Computed values

## Li2HgGeS3Se (Cm)
DFT (r2SCAN) results
volume: 22.0 Å³ per atom

## BCuS2 (I-42d)
DFT (r2SCAN) results
volume: 14.0 Å³ per atom

## RbAuCl4 (rubidium tetrachloroaurate(III)) (P2_1/c)
DFT-LDA results
volume: 26.5 Å³ per atom
measured: RbAuCl4 (C2/c): volume = 29.33 Å³/atom (diffraction)

## CoCuRuTa (Pmmm)
MACE-MPA-0 (machine-learned potential) results
volume: 13.4 Å³ per atom

## Ge2SeTe (Pmn2_1)
r²SCAN+rVV10 results
volume: 26.0 Å³ per atom

## AlGaN2 (Cm)
PET-MAD-S 1.6 (machine-learned potential) results
volume: 10.9 Å³ per atom

## N-diniobium pentoxide, (001)-plane biaxial strain: -1.2%
DFT (r2SCAN) results
volume: 13.9 Å³ per atom
measured: unstrained Nb2O5 (C2/c): volume = 11.91 Å³/atom (diffraction)

## FeGaMnV (P4_2/mmc)
DFT (r2SCAN) results
remark: doubtful: the cell isn't fully relaxed
volume: 12.3 Å³ per atom

## CoFeMnPt (Imm2)
HSE12s results
remark: doubtful: it relaxed to a cell whose proportions differ from the given one's by over 8%
volume: 14.7 Å³ per atom

## bcc columbium, -3% uniaxial strain parallel to [001]
GFN1-xTB (tight binding) results
volume: 18.9 Å³ per atom
measured: unstrained Nb (Im-3m): volume = 17.98 Å³/atom (diffraction)

## Cu3HgTe4 (P-43m)
r²SCAN+rVV10 results
volume: 23.8 Å³ per atom

## Ge2Mg2STe3 (P4/mmm)
vdW-DF2 results
volume: 27.9 Å³ per atom

## B2Ta3 (P4/mbm), +1% uniaxial strain parallel to [100]
DFT (r2SCAN) results
volume: 12.7 Å³ per atom

## LiNbO3 (lithium metaniobate) (C2/m)
SevenNet-l3i5 (machine-learned potential) results
volume: 12.5 Å³ per atom
measured: LiNbO3 (R3c): volume = 10.62 Å³/atom (diffraction)

## TiMo2 (P63/mmc)
hybrid DFT (HSE06) results
volume: 16.5 Å³ per atom

## GaBN2 (P-4m2), -1% uniaxial strain along [110]
DFT (PBEsol) results
volume: 8.3 Å³ per atom